{"compound": "CuLaBaO4", "space_group": "Fmm2", "method": "PBEsol", "remark": "doubtful: it relaxed to a cell whose proportions differ from the given one's by over 8%", "atomic volume [A^3/atom]": 13.7}
{"compound": "Sb6SSe3Te5", "space_group": "Cm", "method": "r²SCAN+D3(BJ)", "remark": "doubtful: the gap is so narrow that the bands may be inverted", "hole effective mass mh* harmonically averaged over directions [m0]": 0.199}
{"compound": "Sb2AsSe2", "space_group": "C2/m", "system": "2D sheet, 2 layers", "method": "HSE06+D3", "E_vac − E_CBM [eV]": 3.67}
{"compound": "NbTiCN(110) slab", "space_group": "I41md", "system": "4.6 Å film", "method": "r²SCAN+SOC", "remark": "doubtful: it includes the strain energy of another functional's geometry", "E_surf [J/m^2]": 3.25}
{"compound": "hexagonal Ga2S3", "space_group": "P61", "system": "indium on the gallium site (site 2 of 2), 1 in 12", "expt.": "undoped Ga2S3 (Cc): band gap = 3.2 eV", "method": "HSE06", "computed widest DOS gap near the Fermi level EF [eV]": 2.802, "computed E_gap (HOMO-LUMO) [eV]": 2.802}
{"compound": "VTa2O6", "space_group": "Cm", "method": "r²SCAN", "highest spin magnetic moment among all atomic sites [μB]": 2.403}
{"compound": "orthorhombic BaGe2", "system": "lanthanum on the barium site (9-fold site), 1 in 16", "method": "PBEsol", "substitution energy E_sub [eV]": 0.14}
{"compound": "CuGdO2", "system": "(11-20) thin film, about 7 Å thick (on the ordered crystal's own axes)", "method": "r²SCAN", "net magnetic moment μ [μ_B/atom]": 1.75}
{"compound": "Nb3Ir", "space_group": "Pm-3n", "system": "Fe substituting for Ir, 1 in 8", "method": "PBEsol", "density of electronic states g(E) within roughly 0.4 eV on either side of the Fermi level [states/eV per atom]": 0.776}
{"compound": "Au5Ni", "system": "(100) thin film, about 13 Å thick ({100} on the underlying tetragonal axes)", "method": "MGGAC", "work function Φ [eV]": 4.93}
{"compound": "CsCl-type CaHg", "space_group": "Pm-3m", "system": "In substituting for Hg, 1 in 16", "method": "r²SCAN", "density of electronic states g(E) within roughly 0.4 eV on either side of the Fermi level [states/eV per atom]": 0.553}
{"compound": "AlIr5Mg2B2", "space_group": "P4/mbm", "system": "neutral vacancy on the iridium sublattice (14-fold site), 40-atom cell", "method": "r²SCAN", "density of electronic states g(E) within roughly 0.4 eV on either side of the Fermi level [states/eV per atom]": 0.252}
{"compound": "Au6La5Sr", "space_group": "Cmmm", "method": "r²SCAN+SOC", "density of electronic states g(E) within roughly 0.4 eV on either side of the Fermi level [states/eV per atom]": 0.748}
{"compound": "CoTi4(100) slab", "space_group": "I4/m", "system": "7.0 Å film", "method": "r²SCAN", "density of electronic states g(E) within roughly 0.2 eV on either side of the Fermi level [states/eV per atom]": 1.141}
{"compound": "B2 NpAs(110) slab", "system": "7.3 Å film", "method": "PBEsol", "density of electronic states g(E) within roughly 0.2 eV on either side of the Fermi level [states/eV per atom]": 2.807, "spin polarisation in the vicinity of the Fermi level [%]": 90.34, "highest spin magnetic moment among all atomic sites [μB]": 3.923}
{"compound": "InNi2PdSb(11-20) slab", "space_group": "P3m1", "system": "8.4 Å film", "method": "r²SCAN", "density of electronic states g(E) within roughly 0.2 eV on either side of the Fermi level [states/eV per atom]": 0.575}
{"compound": "Nb3ZrC2N2", "space_group": "P4/mmm", "system": "lead on the zirconium site, 1 in 4", "method": "PBEsol", "density of electronic states g(E) within roughly 0.4 eV on either side of the Fermi level [states/eV per atom]": 0.373}
{"compound": "KCa2O6I", "space_group": "R3", "system": "neutral Ca-on-I antisite, 40-atom cell", "method": "r²SCAN", "computed widest DOS gap near the Fermi level EF [eV]": 1.580, "computed E_gap (HOMO-LUMO) [eV]": 0.228}
{"compound": "ordered Al0.75Ga0.25N", "space_group": "I-42m", "expt.": "Al0.75Ga0.25N (alloy, P63mc): band gap = 5.2 eV (film, doped, 295 K, photoluminescence)", "method": "r²SCANh", "computed band gap [eV]": 4.67}
{"compound": "Sn2NiCu2Au", "space_group": "C2/m", "method": "r²SCAN", "atomic volume [A^3/atom]": 16.3}
{"compound": "CaSrNI", "space_group": "P63mc", "system": "neutral vacancy on the iodine sublattice, 32-atom cell", "method": "HSE06", "remark": "doubtful: the run may have ended in a false, metastable or unconverged electronic or spin state", "computed widest DOS gap near the Fermi level EF [eV]": 1.438, "computed E_gap (HOMO-LUMO) [eV]": 0.000, "total spin moment per cell [μB]": 0.500, "highest spin magnetic moment among all atomic sites [μB]": 0.010}
{"compound": "NiRu3W4", "space_group": "Fmmm", "method": "r²SCAN", "lattice parameter along the a axis [Å]": 5.484, "cell parameter along the b axis [Å]": 5.495, "unit cell dimension c [Å]": 15.27, "ρ [g cm⁻³]": 15.84, "average distance from each atom to its closest neighbor [Å]": 2.715, "mean Ni–neighbor distance (12 nearest neighbors) [Å]": 2.721}
{"compound": "AuPt5Ca8", "space_group": "I-4", "system": "neutral vacancy on the platinum sublattice (site 1 of 2), 28-atom cell, from the pure elements", "method": "r²SCAN+SOC", "remark": "doubtful: it includes the strain energy of another functional's geometry", "E_form [eV]": 1.25}
{"compound": "InNi2La(11-20) slab", "space_group": "R-3m", "system": "6.6 Å film", "method": "r²SCAN", "density of electronic states g(E) within roughly 0.2 eV on either side of the Fermi level [states/eV per atom]": 0.688}
{"compound": "ordered Zr0.75Ti0.25As", "space_group": "P3m1", "system": "neutral vacancy on the arsenic sublattice (site 2 of 4), 32-atom cell, from the pure elements", "method": "optB86b-vdW", "remark": "doubtful: it includes the strain energy of another functional's geometry", "E_form [eV]": 3.97}
{"compound": "ZnCdMgO3", "space_group": "P2/m", "method": "r²SCAN-L", "computed widest DOS gap near the Fermi level EF [eV]": 0.880, "computed E_gap (HOMO-LUMO) [eV]": 0.880}
{"compound": "inverse perovskite InSc3N", "system": "gallium on the indium site, 1 in 7", "method": "PBEsol", "density of electronic states g(E) within roughly 0.4 eV on either side of the Fermi level [states/eV per atom]": 0.450}
{"compound": "Ga3InZn", "space_group": "P1", "system": "silver on the zinc site, 1 in 5", "method": "HSE06", "density of electronic states g(E) within roughly 0.4 eV on either side of the Fermi level [states/eV per atom]": 0.300}
{"compound": "Al5Ir4Ti(110) slab", "space_group": "P4/mmm", "system": "4.2 Å film", "method": "r²SCAN", "density of electronic states g(E) within roughly 0.2 eV on either side of the Fermi level [states/eV per atom]": 0.703}
{"compound": "Zr4ScN4(001) slab", "space_group": "I4/m", "system": "6.8 Å film", "method": "PBEsol", "density of electronic states g(E) within roughly 0.2 eV on either side of the Fermi level [states/eV per atom]": 0.424}
{"compound": "CoTlCl3(10-10) slab", "space_group": "P63/mmc", "system": "11.7 Å film", "method": "PBEsol+DMFT", "largest local d moment surviving at long times in the paramagnet [μB]": 2.865, "largest equal-time local magnetic moment of any d shell [μB]": 2.890}
{"compound": "Ga6ZnCa2", "space_group": "C2/m", "method": "WC", "density of electronic states g(E) within roughly 0.2 eV on either side of the Fermi level [states/eV per atom]": 0.326}